Relaxed structures from a DFT study of Ag on Zn's site in ZnInGaO4 (R3m); ordered model

They can include metastable forms, forms that only their symmetry keeps from distorting, and reference structures, such as a clean host or a free molecule. Many lattices were held, and may come from another functional.

A supercell with the defect (1 Ag, 9 Ga, 9 In, 36 O and 8 Zn atoms, charge +1), relaxed in r2SCAN:
63
Lattice="-4.9757 -8.6182 0 -9.9514 0 0 3.3171 -3.8303 -8.603" pbc="T T T"
Ag -6.615 -3.82 -8.46
O -8.296 -10.535 -8.061
O -4.981 -10.533 -8.036
O -1.671 -10.313 -8.044
O -6.636 -7.667 -8.036
O -3.312 -7.657 -8.039
O -0.002 -7.651 -8.031
O -4.793 -4.908 -8.045
O 1.475 -4.897 -8.023
O -1.652 -4.794 -8.031
O -6.624 -3.825 -6.406
Ga -11.612 -10.452 -6.078
Ga -8.289 -10.533 -6.076
Ga -4.988 -10.523 -6.057
O -9.935 -9.571 -6.073
O -6.641 -9.582 -6.087
O -3.341 -9.568 -6.057
Ga -9.954 -7.662 -6.071
Ga -6.63 -7.68 -6.057
Ga -3.322 -7.665 -6.064
O -4.979 -6.729 -6.058
O -1.671 -6.712 -6.07
Ga -8.36 -4.829 -6.078
Ga -4.906 -4.832 -6.078
Ga -1.66 -4.793 -6.072
O -3.303 -3.821 -6.073
O -8.282 -6.734 -6.035
O -0.019 -3.809 -6.035
O -8.238 -4.757 -4.167
O -5.027 -4.76 -4.165
O -6.634 -1.974 -4.165
O -9.961 -7.661 -4.119
O -6.6 -7.69 -4.083
O -3.34 -7.674 -4.085
O -1.663 -4.798 -4.119
O -3.316 -1.916 -4.119
O -0.007 -1.874 -4.083
In -9.946 -9.583 -3.072
In -8.29 -6.704 -3.079
In -9.95 -3.829 -3.08
In -3.32 -3.824 -3.072
In -13.251 -9.589 -3.047
In -6.653 -9.588 -3.01
In -11.607 -6.702 -3.048
In -4.978 -6.682 -3.047
In -6.63 -3.828 -3
O -11.6 -8.635 -2.007
O -8.301 -8.608 -1.994
O -9.929 -5.734 -2.004
O -6.642 -5.749 -1.998
O -3.326 -5.73 -2.007
O -8.299 -2.879 -1.998
O -4.969 -2.87 -1.986
O -1.653 -2.887 -1.995
O -4.962 -8.609 -1.861
Zn -11.549 -8.603 -0.041
Zn -8.343 -8.593 -0.037
Zn -9.95 -5.745 -0.024
Zn -6.695 -5.707 -0.035
Zn -3.274 -5.699 -0.041
Zn -11.613 -2.931 -0.038
Zn -8.291 -2.944 -0.035
Zn -4.971 -2.869 -0.007

A supercell with the defect (1 Ag, 25 Ga, 25 In, 100 O and 24 Zn atoms, charge +1), relaxed in r2SCAN:
175
Lattice="-8.2929 -4.7879 8.603 0 9.5758 8.603 -8.2929 4.7879 -8.603" pbc="T T T"
Ag -8.294 4.789 -8.462
O -8.294 4.789 -6.411
Ga -10.034 3.782 -6.087
Ga -6.554 3.782 -6.087
Ga -8.294 6.797 -6.087
O -9.904 3.857 -4.178
O -6.683 3.857 -4.178
O -8.294 6.648 -4.178
In -13.266 1.917 -3.052
In -9.947 1.912 -3.066
In -6.641 1.911 -3.066
In -3.321 1.917 -3.052
In -11.61 4.794 -3.066
In -4.977 4.794 -3.066
In -9.957 7.657 -3.065
In -6.63 7.657 -3.066
In -8.294 10.529 -3.052
In -8.294 4.787 -3.004
O -11.587 2.886 -2.006
O -8.294 2.87 -1.996
O -5.001 2.886 -2.006
O -9.954 5.746 -1.996
O -6.633 5.746 -1.996
O -8.294 8.59 -2.006
Zn -13.18 0.016 -0.024
Zn -3.407 0.017 -0.024
Zn -14.868 2.942 -0.024
Zn -11.59 2.884 -0.024
Zn -8.294 2.87 -0.012
Zn -4.996 2.884 -0.024
Zn -1.719 2.942 -0.024
Zn -9.954 5.746 -0.012
Zn -6.633 5.746 -0.012
Zn -8.294 8.594 -0.024
Zn -9.982 11.404 -0.024
Zn -6.605 11.404 -0.024
O -13.259 1.921 0.549
O -9.95 1.911 0.55
O -6.637 1.911 0.55
O -3.328 1.921 0.549
O -11.613 4.791 0.55
O -8.294 4.787 0.54
O -4.974 4.791 0.55
O -9.957 7.66 0.55
O -6.63 7.66 0.55
O -8.294 10.52 0.549
Ga -11.581 -0.964 2.531
Ga -8.294 -0.957 2.535
Ga -5.006 -0.964 2.531
O -13.235 0.008 2.516
O -9.94 0.007 2.526
O -6.647 0.007 2.526
O -3.353 0.008 2.516
Ga -13.253 1.924 2.525
Ga -9.947 1.919 2.526
Ga -6.64 1.919 2.526
Ga -3.334 1.924 2.525
O -14.903 2.899 2.516
O -11.602 2.878 2.505
O -8.294 2.876 2.501
O -4.985 2.878 2.505
O -1.684 2.899 2.516
Ga -14.919 4.817 2.531
Ga -11.605 4.79 2.526
Ga -8.293 4.787 2.522
Ga -4.982 4.79 2.526
Ga -1.668 4.817 2.531
O -9.949 5.743 2.501
O -6.638 5.743 2.501
O -13.257 5.752 2.526
O -3.33 5.752 2.526
Ga -13.269 7.66 2.536
Ga -9.951 7.654 2.527
Ga -6.636 7.654 2.527
Ga -3.318 7.66 2.536
O -11.61 8.604 2.526
O -8.293 8.607 2.505
O -4.977 8.604 2.526
Ga -11.631 10.51 2.531
Ga -8.294 10.513 2.525
Ga -4.956 10.51 2.531
O -9.962 11.455 2.516
O -6.625 11.455 2.516
O -11.61 -0.959 4.484
O -8.294 -0.952 4.494
O -4.977 -0.959 4.484
O -13.267 1.916 4.475
O -9.951 1.923 4.481
O -6.636 1.923 4.481
O -3.32 1.916 4.475
O -14.929 4.788 4.484
O -11.603 4.785 4.481
O -8.294 4.787 4.478
O -4.984 4.785 4.481
O -1.658 4.788 4.484
O -13.264 7.657 4.494
O -9.946 7.655 4.481
O -6.641 7.655 4.481
O -3.323 7.657 4.494
O -11.612 10.533 4.484
O -8.294 10.53 4.476
O -4.975 10.533 4.484
In -8.294 -2.844 5.58
In -9.953 0.013 5.552
In -6.634 0.013 5.552
In -11.605 2.876 5.558
In -8.294 2.878 5.558
In -4.982 2.876 5.558
In -13.258 5.737 5.552
In -9.947 5.742 5.558
In -6.64 5.742 5.558
In -3.329 5.737 5.552
In -14.903 8.604 5.58
In -11.598 8.612 5.552
In -8.294 8.611 5.558
In -4.989 8.612 5.552
In -1.684 8.604 5.58
O -9.965 -1.906 6.618
O -6.622 -1.906 6.618
O -11.617 0.959 6.614
O -8.294 0.962 6.621
O -4.97 0.959 6.614
O -13.271 3.824 6.614
O -9.95 3.831 6.625
O -6.637 3.831 6.625
O -3.316 3.824 6.614
O -14.926 6.687 6.618
O -11.607 6.7 6.621
O -8.294 6.7 6.625
O -4.981 6.7 6.621
O -1.661 6.687 6.618
O -13.255 9.582 6.619
O -9.948 9.579 6.614
O -6.64 9.579 6.614
O -3.332 9.582 6.619
Zn -11.622 0.977 8.585
Zn -8.294 0.983 8.589
Zn -4.965 0.977 8.585
Zn -13.258 3.81 8.585
Zn -9.946 3.834 8.595
Zn -6.641 3.834 8.595
Zn -3.33 3.81 8.585
Zn -11.589 6.691 8.59
Zn -8.293 6.696 8.595
Zn -4.998 6.691 8.59
Zn -9.929 9.575 8.585
Zn -6.658 9.575 8.585
O -8.293 -2.648 9.159
O -9.958 0.047 9.168
O -6.629 0.047 9.168
O -11.601 2.878 9.168
O -8.293 2.885 9.179
O -4.986 2.878 9.168
O -13.232 5.716 9.168
O -9.941 5.739 9.179
O -6.646 5.739 9.179
O -3.355 5.716 9.168
O -14.735 8.505 9.16
O -1.853 8.505 9.16
O -11.568 8.6 9.168
O -8.294 8.607 9.168
O -5.02 8.6 9.168
O -9.953 3.829 11.147
O -6.634 3.829 11.147
O -8.293 6.704 11.147
O -8.293 0.978 11.15
Ga -8.293 2.887 11.15
Ga -9.94 5.738 11.15
Ga -6.647 5.738 11.15
O -11.593 6.692 11.15
O -4.994 6.692 11.15
O -8.293 2.908 13.131
O -9.921 5.727 13.131
O -6.666 5.727 13.131
O -8.294 4.788 15.346

A supercell with the defect (1 Ag, 9 Ga, 9 In, 36 O and 8 Zn atoms, charge +1), relaxed in HSE06:
63
Lattice="-4.9688 -8.6062 0 -9.9376 0 0 3.3125 -3.825 -8.6122" pbc="T T T"
Ag -6.601 -3.81 -8.453
O -8.287 -10.521 -8.063
O -4.978 -10.518 -8.039
O -1.674 -10.318 -8.049
O -6.63 -7.657 -8.039
O -3.309 -7.647 -8.041
O -0.006 -7.64 -8.033
O -4.807 -4.896 -8.049
O 1.486 -4.88 -8.02
O -1.651 -4.789 -8.033
O -6.611 -3.817 -6.429
Ga -8.28 -10.519 -6.082
Ga -4.984 -10.507 -6.06
Ga -11.599 -10.431 -6.081
O -9.925 -9.557 -6.079
O -6.634 -9.569 -6.083
O -3.339 -9.553 -6.059
Ga -9.943 -7.652 -6.077
Ga -6.622 -7.671 -6.061
Ga -3.321 -7.655 -6.068
O -4.974 -6.722 -6.06
O -1.673 -6.704 -6.064
Ga -8.358 -4.826 -6.084
Ga -4.896 -4.83 -6.082
Ga -1.66 -4.786 -6.077
O -3.302 -3.818 -6.079
O -8.272 -6.728 -6.035
O -0.024 -3.802 -6.035
O -8.229 -4.751 -4.177
O -5.02 -4.755 -4.172
O -6.627 -1.97 -4.172
O -9.947 -7.652 -4.122
O -6.587 -7.681 -4.078
O -3.344 -7.668 -4.08
O -1.663 -4.789 -4.122
O -3.314 -1.914 -4.123
O -0.007 -1.865 -4.077
In -9.933 -9.57 -3.081
In -11.593 -6.693 -3.062
In -8.28 -6.696 -3.088
In -9.939 -3.823 -3.088
In -3.317 -3.818 -3.082
In -13.233 -9.577 -3.048
In -6.646 -9.575 -3.016
In -4.972 -6.672 -3.048
In -6.622 -3.823 -3.019
O -11.584 -8.623 -2.023
O -8.29 -8.598 -2.007
O -9.917 -5.726 -2.022
O -6.635 -5.737 -2.015
O -3.322 -5.72 -2.023
O -8.286 -2.878 -2.015
O -4.967 -2.867 -2.005
O -1.653 -2.881 -2.007
O -4.953 -8.595 -1.826
Zn -11.537 -8.595 -0.047
Zn -8.33 -8.584 -0.041
Zn -9.939 -5.738 -0.033
Zn -6.689 -5.7 -0.043
Zn -3.275 -5.692 -0.047
Zn -8.282 -2.941 -0.043
Zn -4.968 -2.867 -0.017
Zn -1.662 -2.922 -0.042

A supercell with the defect (1 Ag, 9 Ga, 9 In, 36 O and 8 Zn atoms, charge +1), relaxed in PBEsol:
63
Lattice="-4.9748 -8.6167 0 -9.9497 0 0 3.3166 -3.8296 -8.5971" pbc="T T T"
Ag -6.618 -3.82 -8.45
O -8.295 -10.533 -8.059
O -4.982 -10.531 -8.034
O -1.672 -10.318 -8.043
O -6.637 -7.666 -8.034
O -3.312 -7.655 -8.038
O -0.005 -7.649 -8.03
O -4.8 -4.904 -8.044
O 1.478 -4.893 -8.022
O -1.653 -4.794 -8.03
O -6.625 -3.825 -6.41
Ga -8.289 -10.531 -6.073
Ga -4.989 -10.521 -6.053
Ga -11.612 -10.449 -6.074
O -9.935 -9.569 -6.072
O -6.641 -9.581 -6.086
O -3.343 -9.565 -6.056
Ga -9.955 -7.661 -6.069
Ga -6.63 -7.679 -6.053
Ga -3.323 -7.664 -6.06
O -4.98 -6.73 -6.057
O -1.674 -6.712 -6.067
Ga -8.362 -4.829 -6.073
Ga -4.906 -4.832 -6.074
Ga -1.662 -4.792 -6.069
O -3.304 -3.821 -6.072
O -8.282 -6.734 -6.032
O -0.022 -3.809 -6.032
O -8.239 -4.757 -4.163
O -5.029 -4.761 -4.161
O -6.636 -1.974 -4.161
O -9.961 -7.66 -4.116
O -6.601 -7.689 -4.078
O -3.342 -7.674 -4.079
O -1.665 -4.797 -4.116
O -3.316 -1.915 -4.116
O -0.009 -1.874 -4.077
In -9.947 -9.582 -3.071
In -8.29 -6.704 -3.077
In -9.951 -3.829 -3.077
In -3.322 -3.824 -3.071
In -13.253 -9.587 -3.039
In -6.652 -9.586 -3.002
In -11.607 -6.702 -3.047
In -4.979 -6.683 -3.039
In -6.631 -3.828 -2.998
O -11.599 -8.633 -2.006
O -8.303 -8.607 -1.993
O -9.93 -5.733 -2.004
O -6.644 -5.748 -1.995
O -3.326 -5.728 -2.006
O -8.3 -2.88 -1.996
O -4.97 -2.87 -1.986
O -1.655 -2.888 -1.993
O -4.964 -8.607 -1.853
Zn -11.551 -8.602 -0.041
Zn -8.343 -8.59 -0.038
Zn -9.949 -5.744 -0.027
Zn -6.695 -5.708 -0.034
Zn -3.276 -5.7 -0.041
Zn -11.611 -2.93 -0.038
Zn -8.292 -2.942 -0.034
Zn -4.973 -2.869 -0.01
